DFT results

lithium metatitanate (Li2TiO3) [#71] by HSE06 hybrid DFT → ion-clamped dielectric constant 4.47, lowest zone-center optical phonon frequency -190 cm^-1, wavenumber of the highest vibrational mode at the Brillouin zone center with TO–LO splitting 859 cm^-1
SrTa2V2O11 [Cc] by r2SCAN+U → modulus of rigidity 42 GPa, E-modulus 103 GPa
Ag1 Ge2 Sb1 Te4 [#166] by r2SCAN meta-GGA → incompressibility 47 GPa
Ag2 Pb1 Te2 [#164] by r2SCAN meta-GGA → incompressibility 48 GPa
Ga1 La5 Se4 [#87] by r2SCAN+rVV10 → formation energy from the elements -2.0 eV/atom
CuTe2 [Pnma], start: r²SCAN by G0W0 from r2SCAN → τ_e at 2 eV (G₀W₀) 3.9 fs, inelastic mean free path (IMFP) of 2 eV electrons from G₀W₀ 1.5 nm, τ_h at 2 eV (G₀W₀) 5.5 fs, hole IMFP at 2 eV (G0W0) 2.9 nm, inelastic mean free path (IMFP) of 5 eV electrons from G₀W₀ 2.0 nm
gadolinium metaborate (GdB3O6) [#12] by r2SCAN meta-GGA → atomic volume 12 Å³ per atom [experimental value: GdB3O6 (C2/c): volume = 9.81 Å³/atom (diffraction)]
Li1 N2 [#166], spin-orbit: if heavy by r2SCAN meta-GGA → ω_ln 28.1 meV, clean-limit λ_L (r2SCAN, SOC-corrected where applicable) 60 nm, ξ_0 (clean limit, r2SCAN + any SOC correction) 82 nm, superconducting gap variation across the Fermi surface (r2SCAN, SOC-corrected where applicable) 60 %, electron–phonon coupling constant times mean square phonon energy (r2SCAN, including any spin–orbit correction) 1117 meV²
Cd1 Pd1 Pt4 Sr4 [#12] by r2SCAN meta-GGA → formation energy from the elements -0.8 eV/atom
Ag5 F20 Ta3 [#35] by a calculation of effective masses (r2SCAN on HSE06's structure, without spin-orbit coupling) → energy of the lowest opposite-spin conduction state above the conduction band minimum 0.00 eV, energy separation to the next conduction band at the CBM 0.29 eV, minimum VB1–VB2 splitting over states near the VBM 0.00 eV, hole effective mass in the lightest direction 1.97 m₀, absolute VBM offset between spin channels 0.00 eV, vertical energy spacing from the valence band edge to the next band below 0.01 eV
Al1 Be1 Cr1 Se4 [#74] by r2SCAN meta-GGA → pressure derivative of the highest zone-centre vibrational frequency 9.34 cm⁻¹ per GPa, Grüneisen parameter γ of the highest Γ-point mode 1.74, Raman pressure coefficient ∂ω/∂p (highest-frequency Raman line) 11.45 cm⁻¹ per GPa, min. mode Gruneisen parameter at Γ (wavenumbers over 50 cm⁻¹) -0.26, B (hydrostatic compression) 81 GPa, highest Γ-point phonon frequency without LO–TO splitting 431 cm^-1
S1 Sc4 Se3 [#65] by r2SCAN+rVV10 → formation energy from the elements -1.9 eV/atom